First-principles data

Ru4Co2PdNi (Amm2) was studied in PET-OMat-S (machine-learned potential), where its shear modulus (Hill average) equals 103.9 GPa, its Young's modulus (Hill average) equals 270.7 GPa, its Poisson's ratio (Hill average) equals 0.302, its longitudinal speed of sound in a polycrystal equals 5.758 km/s, its transverse speed of sound in a polycrystal equals 3.065 km/s and its elastic Debye temperature equals 434.8 K.
A15 V3Ge (Pm-3n) (+3% uniaxial strain along [110]) was studied in PET-MAD-S 1.6 (machine-learned potential), where its energy relative to the unstrained cell equals 6.286 meV/atom and its uniaxial stress, positive in tension equals 5.069 GPa.
Within PET-OMat-S (machine-learned potential), Ti2IrAl5 (C2/m) (remark: without LO-TO splitting) is found to have a top optical phonon of 383 cm-1.
Within rev-vdW-DF2, 1T-NbS2 (-1.5% [0001] uniaxial strain) is found to have a density of states within about 0.2 eV of the Fermi level of 0.582 states/eV per atom, a mean Fermi velocity of 4.572 10⁵ m/s, an energy relative to the unstrained cell of 1.061 meV/atom and a uniaxial stress, positive in tension of -0.928 GPa.
Within DFT (PBEsol), Ag2SiSeTe2 (Cmc21) (+1.6% biaxial strain in the (100) plane) is found to have a volume of 28 Å³/atom.
C12H24N2S2 (P-1) was studied in HISS, where its mean electron mass equals 2.96 m_e.
Zr5Si4 (R-3m) ((0001)-plane biaxial strain: +2.25%, cell clamped out of plane) was studied in DFT (r2SCAN), where its mean distance to the nearest neighbour equals 2.696 Å, its shortest distance from Si to its first shell of neighbours equals 2.638 Å and its longest distance from Si to its first shell of neighbours equals 2.806 Å.
C12H20CoN2O12 (C2/m) (at 1 GPa) was studied in rVV10, where its volume equals 9 Å³/atom. In experiments on C12H20CoN2O12 (C2/m) at ambient pressure, the volume is 9.18 Å³/atom (293 K, diffraction).
Within DFT (PBEsol), RbLi3Ta4O12 (Im-3) is found to have a lowest optical phonon at the zone centre (negative if imaginary) of 47.05 cm⁻¹, a mean electronic relative permittivity of 5.669, a long-wavelength refractive index (mean over directions) of 2.381 and a birefringence (extraordinary less ordinary index) of 0.000.
Mg2ScSbO6 (R3) was studied in DFT (r2SCAN), where its mean electron mass equals 0.51 m_e.
RuW3Ni2Cu2Al8 (Fmmm) was studied in optB86b-vdW (remark: doubtful: it includes the strain energy of another functional's geometry), where its energy of formation equals -0.2 eV/atom.
Ca2YSe3 (P-3m1) (at the lattice parameters of Ca2YS3) was studied in DFT (r2SCAN), where its bulk modulus equals 100 GPa.